First-principles data

1. In3AlNSb3 in Pmm2: PET-OMAD-S (machine-learned potential) bulk modulus 57 GPa
2. La2PtZn in P4/mmm: PET-OMat-S (machine-learned potential) bulk modulus 58 GPa
3. Hf2TiVO8 in Cm: MACE-MPA-0+D3(BJ) (machine-learned potential) bulk modulus 136 GPa
4. YSc2N3 in Immm: GGA-PBE bulk modulus 181 GPa
5. Rb2ZrWCl6 in P-3m1: MACE-MPA-0 (machine-learned potential) (remark: doubtful: it relaxed to a cell whose proportions differ from the given one's by over 8%) bulk modulus 27 GPa
6. Hf2SiN4 in Imma: PET-OMat-S (machine-learned potential) bulk modulus 207 GPa
7. cubic lutetium dihydride: GGA-PBE bulk modulus 92 GPa
8. AuAlS2 in P4/mmm: rev-vdW-DF2 bulk modulus 99 GPa
9. fcc cobalt metal: GGA-PBE bulk modulus 215 GPa [measured: bulk modulus 187 GPa (fcc)]
10. FeAg in P4/mmm: EAM (force field) bulk modulus 134 GPa
11. LuAgZnP2 in P3m1: PET-MAD-S 1.6 (machine-learned potential) bulk modulus 91 GPa
12. face-centered cubic platinum: RPBE bulk modulus 232 GPa [measured: bulk modulus 279 GPa]
13. AgGeF6 in P-1: PET-MAD-S 1.6 (machine-learned potential) bulk modulus 28 GPa
14. CsCl-type nickel monoaluminide: PW91 bulk modulus 160 GPa [measured: bulk modulus 158 GPa]
15. hafnium metal in Fm-3m: PET-OMAD-S (machine-learned potential) bulk modulus 110 GPa [measured: Hf (hexagonal, P63/mmc): bulk modulus 110 GPa]
16. Ti3Nb3Al2C4 in P3m1: PET-MAD-S 1.6 (machine-learned potential) bulk modulus 180 GPa
17. zinc blende hafnium(III) nitride: GGA-PBEsol bulk modulus 209 GPa [measured: HfN (Fm-3m): bulk modulus 260 GPa]
18. CdMnSeTe in R-3m: PET-OMat-S (machine-learned potential) (remark: doubtful: it relaxed to a cell whose proportions differ from the given one's by over 8%) bulk modulus 54 GPa
19. rock salt vanadium(IV) carbide in Fm-3m: GGA-PBE bulk modulus 305 GPa
20. Ti2GaSi in P63/mmc: PET-OMAD-S (machine-learned potential) bulk modulus 104 GPa
21. platinum dialuminide in Fm-3m, on the lattice of PtIn2: GGA-PBE bulk modulus 27 GPa
22. TaSiC2 in P3m1: GGA-PBE bulk modulus 203 GPa
23. simple cubic elemental selenium: DFT-LDA bulk modulus 87 GPa [measured: Se (P3121): bulk modulus 7.9 GPa (298 K, isothermal, crystalline)]
24. Co2NiCu2 in Imm2: MACE-MPA-0 (machine-learned potential) bulk modulus 174 GPa
25. ThPt2 in Fd-3m, on the lattice of ThIr2: GGA-PBEsol (remark: doubtful: differences from other cells or methods may come from unequal k-meshes, smearings or other settings) bulk modulus 239 GPa
26. HfV3Si4 in Pm: PET-OMAD-S (machine-learned potential) bulk modulus 168 GPa
27. magnesium tin nitride in P3m1: GGA-PBEsol bulk modulus 123 GPa
28. L12 LuAl3, on the lattice of LuGa3: r²SCAN bulk modulus 87 GPa
29. L12 PdCo3: MACE-MPA-0 (machine-learned potential) bulk modulus 188 GPa
30. MgCuPI in P4/mmm: PET-OMat-S (machine-learned potential) (remark: doubtful: the cell is unstable against strain in DFT) bulk modulus 62 GPa
31. TaCo2Al in P4/mmm: SevenNet-l3i5 (machine-learned potential) (remark: doubtful: it relaxed to a cell whose proportions differ from the given one's by over 8%) bulk modulus 229 GPa
32. In5Ga3P3Sb5 in Pm: PET-OMAD-S (machine-learned potential) bulk modulus 51 GPa